Computed values

PbLa3Mo6O24 (lead lanthanum molybdenum oxide) (No. 1); r2SCANh; volume 15.0 Å^3/atom
BaGdB3C3F (No. 64); DFT-r2SCAN (remark: the magnetic order is undecided); maximum atomic magnetic moment μ_max 6.95 μ_B; μ_0M_s 0.00 T; spin polarization ratio at the Fermi energy (absolute value) 0.00 %; energy of the lowest non-ferromagnetic order relative to the ferromagnetic state -11 meV per magnetic atom
CaCoSi2 (calcium cobalt silicide) (No. 63), (010) facet, non-spin-polarized; DFT-r2SCAN; surface energy 1.19 J m-2
CuSbF6 (Fm-3m); DFT-r2SCAN; formation energy -2.18 eV/atom
VW4Ge2Si (No. 140), (310) facet; DFT-r2SCAN; surface energy 2.29 J m-2
Zr2B2C (R-3m), (01-15) surface; DFT-r2SCAN; workfunction 3.89 eV
Sc2WO6 (scandium tungsten oxide) (No. 150); DD-RSH-CAM with spin-orbit coupling; calculated E_gap 5.46 eV
Cu2WO4 (copper tungsten oxide) (No. 15); DFT-HSE06; calculated E_gap 2.90 eV [measured: Cu2WO4 (P1): band gap 1.97 eV (powder, diffuse reflectance)]
Y6Mg3O2N2Se6F2 (No. 2), (-212) facet; DFT-r2SCAN (remark: on (−212), next to N and Y); E_a(H2(g) dissociative adsorption, r2SCAN) 0.23 eV; r2SCAN E_act for H2_ads dissociation 0.38 eV; energy of the H2 dissociation transition state with the r2SCAN functional 0.23 eV; dissociative chemisorption energy of H2 with fragments on neighbouring sites at the r²SCAN level -0.16 eV
TiRuIrAl (F-43m); DFT-r2SCAN; mass density 10.99 g/cm^3; E_coh 6.51 eV/atom
AgCuMgSiTe4 (No. 82); DFT-HSE06; calculated E_gap 1.51 eV
Cu2In3 intermetallic (No. 164); DFT-r2SCAN; formation energy 0.01 eV/atom
Pb4MgTi2WO12 (No. 25); DFT-r2SCAN; total magnetic moment per atom 0.00 μB/atom
Cs2TeBrClF4 (C2/c); DFT-r2SCAN; volume 28.1 Å^3/atom
ordered Co3Ge0.5Si0.5 (No. 123), (111) facet; DFT-r2SCAN; workfunction 4.42 eV
Mg10Ni3O16 (Cm); DFT-HSE06; volume 9.8 Å^3/atom